First-principles data

Calculations on intermetallic Au4Ag2Cd3 [C2/m, monoclinic] with vdW-DF-cx yield an atomic volume of 18.3 Å³ per atom.
Calculations on CsKLaBiS4 [P2/m, monoclinic] with HSE06 yield a density ρ of 4.442 g/cm³, an avg. NN distance rNN of 3.004 Å, a lattice parameter a of 7.344 Å, a b of 4.238 Å, a c-axis length of 8.163 Å and a β (conventional cell) of 107.5 degrees.
Calculations on Si2N2O [Cmc21] (+1.2% shear strain between [100] and [010]) with HSE06+BSE yield a n at 589 nm including e–h interaction of 1.881. Measurements on unstrained Si2N2O (sinoite, Cmc21) find a refractive index of 1.74 (at 589 nm, least principal value).
With HSE06, we obtain for vacancy-ordered double perovskite Rb2SeBr6 [Fm-3m] (+2.4% uniaxial strain along [111], other dimensions held) an avg. NN distance rNN of 2.842 Å, a minimum first-shell coordination distance d_min of Rb of 3.804 Å and a maximum first-shell bond length around rubidium of 3.884 Å.
With HSE06, we obtain for intermetallic FeCo9Pt2 [P3m1, trigonal] (biaxially strained by +3% in the (11-20) plane) a calculated energy band gap of 0.00 eV.
With PBEsol, we obtain for Cu3MnO4 (copper manganese oxide) [Cmmm, orthorhombic] a net magnetization of 0.10 μ_B/atom.
Calculations on Sc2Si4O11 [P-1, triclinic] (at 6 GPa) with r2SCAN+D3(BJ) (remark: doubtful) yield a me* of 1.21 m_e.
With r2SCAN, we obtain for LaAlSe3 (lanthanum aluminum selenide) [R-3c, rhombohedral] a me* of 0.74 m_e.
With PBEsol, we obtain for alpha-quartz GeO2 [P3121] an atomic volume of 13.6 Å³ per atom. Measurements on it find a volume of 13.53 Å³/atom (diffraction).
Calculations on Pd3NiSn2Sb6 (palladium nickel tin antimonide) [R-3, rhombohedral] (biaxially strained by +0.5% in the (10-10) plane) with PET-MAD-S 1.6 (machine-learned potential) yield an atomic volume of 22.7 Å³ per atom.
Calculations on GeBi2S2Te2 [Pmm2] (at 2 GPa) with r2SCAN yield an atomic volume of 29.1 Å³ per atom.
Calculations on ordered Ga0.625Al0.375P0.125Sb0.875 [Pmm2, orthorhombic] with r2SCAN+rVV10 (remark: doubtful: it includes the strain energy of another functional's geometry) yield a ΔHf of -0.23 eV per atom.
Calculations on intermetallic Mn3Fe9NiPd2 [Cm, monoclinic] (in the unit cell of Mn3Fe9Co2Ni) with PBEsol (remark: doubtful) yield a calculated energy band gap of 0.00 eV.
Calculations on SbGaO2Se [P4mm, tetragonal] (+1.5% equibiaxial strain in (001), other strain components zero) with PBEsol+D3(BJ) yield an elastic strain energy of 6.766 meV/atom and a mean in-plane stress σ∥ (positive = tensile) of 4.330 GPa.
With HSE06+D3, we obtain for CAsF5N2OTe2 [P21/c] a calculated minimum direct band gap of 2.329 eV.
Calculations on TiSe2 [P63mc] (-0.8% biaxial strain in the (0001) plane) with r2SCAN+rVV10 yield a calculated energy band gap of 0.00 eV. In experiments on unstrained TiSe2 (P-3m1), the band gap is 0.07 eV.
With PET-OMat-S (machine-learned potential), we obtain for YCoIr4 [Cmmm] (at 2.5 GPa) an atomic volume of 16.4 Å³ per atom.
With r2SCAN+rVV10, we obtain for Sn4S2OSe3Te2 [Pm, monoclinic] (biaxially strained by +0.8% in the (001) plane) a lattice parameter a of 6.521 Å, a b of 3.808 Å, a c-axis length of 12.44 Å, a density ρ of 5.630 g/cm³, an avg. NN distance rNN of 2.577 Å and a minimum first-shell coordination distance d_min of S of 2.596 Å.
With MACE-MPA-0 (machine-learned potential), we obtain for Sr3Sc2ZrO9 (strontium scandium zirconium oxide) [P-3m1, trigonal] (remark: without LO-TO splitting) a highest Γ-point phonon frequency of 713 cm⁻¹.
With r2SCAN, we obtain for La2Hf2O5Se2 [I4/mmm, tetragonal] (biaxially strained by +1.5% in the (001) plane) a me* of 0.64 m_e.
With PBEsol+DMFT, we obtain for TiSnTaS6 (titanium tin tantalum sulfide) [R3, rhombohedral] (biaxially strained by -0.8% in the (0001) plane) a largest long-lived d-shell local moment in the paramagnetic state of 0.081 μ_B, a max. instantaneous d moment of 1.457 μ_B and a m*/m_band of 1.060.
Calculations on C10HgMn2O10 [P-1, triclinic] with RS-DDH yield a calculated energy band gap of 4.96 eV.
With PBEsol, we obtain for SnHgZn2S4 [I-42m] (-3% biaxial strain in the (001) plane, other dimensions held) a calculated minimum direct band gap of 1.399 eV.
With HSE06, we obtain for Hf3Zr2MnGaSb2 [Amm2, orthorhombic] (nonmagnetic calculation) an atomic volume of 20.8 Å³ per atom.
With PBEsol, we obtain for Y2SeO5 [Aem2, orthorhombic] (remark: doubtful: it includes the strain energy of another functional's geometry) a ΔHf of -2.56 eV per atom.
With HSE06+BSE, we obtain for CS2 [P4_2/mnm, tetragonal] (at 1 GPa) an Eb^exc of the direct-exciton ground state of 1.645 eV and a lowest dipole-allowed exciton energy of 1.996 eV.
With PBEsol, we obtain for BaBiSbO6 [P312, trigonal] (in the unit cell of BaBiAsO6) a harmonic mean of the directional hole effective masses of 2.579 m_e, a GH of 35.60 GPa, a Hill-averaged Young's modulus of 96.95 GPa, an elastic constant C11 of 208.5 GPa and an elastic constant C12 of 132.7 GPa.
Calculations on intermetallic CoZn6Pd [P4/mmm, tetragonal] (at 15 GPa) with PBEsol+DMFT yield a largest long-lived d-shell local moment in the paramagnetic state of 0.232 μ_B, a max. instantaneous d moment of 1.270 μ_B and a m*/m_band of 1.256.
Calculations on AuInGeSe2S2 [C2, monoclinic] (uniaxially strained by +0.8% along [100]) with r2SCAN yield an elastic strain energy of 0.363 meV/atom and a stress along the uniaxial loading direction (positive for tension) of 0.650 GPa.
With SCAN, we obtain for Al2OTe2 [Imm2, orthorhombic] an atomic volume of 28.2 Å³ per atom.
With rev-vdW-DF2, we obtain for C2I4O2Pt2 [C2/c, monoclinic] (remark: doubtful) a harmonic mean of the directional hole effective masses of 2.148 m_e.
With r2SCAN, we obtain for intermetallic WCo [Pm-3m, cubic] (remark: not the ground state) a density ρ of 14.93 g/cm³, an avg. NN distance rNN of 2.598 Å, a lattice parameter a of 3.000 Å and an average of the 8 shortest interatomic distances from the W site of 2.598 Å.